{"compound": "hexagonal Zr2PbN", "space_group": "P63/mmc, hexagonal", "method": "DFT (r2SCAN)", "volume per atom [Å³ per atom]": 18}
{"compound": "C15 ScIr2", "measured": "volume = 16.53 Å³/atom (diffraction)", "method": "DFT (r2SCAN)", "volume per atom [Å³ per atom]": 17}